formula & symmetry & system & method & remark & result & measured \\
\hline
Rb2CsKAg4Se4 & C2/m & on the lattice of Rb2CsKAg4Te4 & r²SCAN & without LO-TO splitting & ω$_{max}$(Γ) 128 1/cm & - \\
LiZrIrSi & No. 216 & - & vdW-DF-cx & without LO-TO splitting & ω$_{max}$(Γ) 432 1/cm & - \\
Ir2CuZn5 & I4/mmm & - & HSE06 & doubtful: the average over energy may be far from the value at the Fermi level itself, and can even change the other way & N(E) within ~0.2 eV of E$_F$ 0.308 states/eV per atom & - \\
HfTe & I41md & +6.75% shear strain between [110] and [001] & PBEsol & - & softest optical mode frequency at q = 0 (negative if unstable) 95.14 1/cm & - \\
TaPt & No. 63 & under biaxial strain of +1.5% in the (010) plane & EAM (force field) & - & strain energy per atom 6.091 meV per atom; average in-plane stress (tensile positive) 3.736 GPa & - \\
rubidium tin aluminum fluoride RbSnAlF₆ & P1, no. 1 & in the unit cell of CsSnAlF₆ & SG4 & - & ε$_∞$ (isotropic average) 2.295; direction-averaged n(0) 1.515 & - \\
SnGe2SiO8 & Cmmm & - & SG4 & - & hole effective mass m$_h$* harmonically averaged over directions 1.396 m₀ & - \\
α-PtO$_2$ & No. 186 & under biaxial strain of -1% in the (0001) plane & B3LYP & - & theoretical electronic band gap 3.4 eV & PtO2 (P-3m1): band gap 1.3 eV (film, optical) \\
chalcopyrite CuInSe$_2$ & No. 122 & - & HSE06 & - & theoretical electronic band gap 0.8 eV & band gap 1.02 eV (chalcopyrite, approximate) \\
Cs$_2$AgBiBr$_6$ & No. 225 & external pressure of 4 GPa & PBEsol & - & average electron effective mass 0.27 m₀ & - \\
Li$_2$O & No. 225 & uniaxially strained by +1.6% along [110] & HSE06 & - & theoretical E$_g$^dir 7.011 eV & - \\
Mn2ReFeB4 & Pm & - & PBEsol+SOC & - & total magnetic moment per atom 0.7 μ_B/atom & - \\
Ag$_3$AuSe$_2$ & No. 155 & - & LDA & doubtful: it includes the strain energy of another functional's geometry & formation energy per atom 0.1 eV/atom & Ag3AuSe2 (I4132): formation enthalpy -77.17 kJ/mol (powder, 298.15 K, EMF of solid-state galvanic cells) \\
Hf$_2$AuNi & No. 38 & - & r²SCAN & - & theoretical electronic band gap 0.0 eV & - \\
AlSiCN & No. 156 & +2.4% (0001) biaxial strain, out-of-plane dimension fixed & PBEsol & - & static ε$_r$ 10 & - \\
RbAgSnCl$_6$ & No. 149 & at the lattice parameters of CsAgSnCl$_6$ & HSE06 & - & softest optical mode frequency at q = 0 (negative if unstable) 27.91 1/cm & - \\
TiV2RuN4 & P-3m1 & - & rev-vdW-DF2 & - & N(E) within ~0.2 eV of E$_F$ 0.470 states/eV per atom & - \\
ScAlN$_2$ & No. 115 & - & r²SCAN & - & softest optical mode frequency at q = 0 (negative if unstable) 279.7 1/cm; mean κ$_{lat}$ (T = 300 K) 92.55 W/mK; κ$_{ph}$(300 K) perpendicular to the c axis 105.8 W/mK; κ$_{ph}$ ∥ c at 300 K 66.14 W/mK; lattice thermal conductivity (κ$_{xx}$ + κ$_{yy}$ + κ$_{zz}$)/3 at 300 K with one isotope per element 92.62 W/mK & - \\
Rh$_2$Ge & No. 189 & at the lattice parameters of Pd$_2$Ge & rSCAN & - & theoretical electronic band gap 0.0 eV & - \\
TiMoPtCu & No. 47 & - & PBEsol & - & average volume per atom 14 Å3/atom & - \\
LaYV2O8 & I-4m2 & at 9 GPa & r²SCAN & - & a-axis lattice constant 7.126 Å; lattice parameter c 6.328 Å; mass density 4.729 g/cm³; ⟨d$_{NN}$⟩ 1.798 Å; shortest La nearest-neighbour distance 2.340 Å; first-shell La bond distance (max.) 2.511 Å & - \\
CaSiF6 & R-3 & - & PBEsol & doubtful & hole effective mass m$_h$* harmonically averaged over directions 8.885 m₀ & - \\
Cs$_2$PdS$_2$ & No. 71 & - & SCAN & - & formation energy per atom -1.1 eV/atom & - \\
anti-ThCr2Si2-type La$_2$BiO$_2$ & - & +1.6% (001) biaxial strain, out-of-plane dimension fixed & SevenNet-l3i5 (machine-learned potential) & without LO-TO splitting & ω$_{max}$(Γ) 392 1/cm & - \\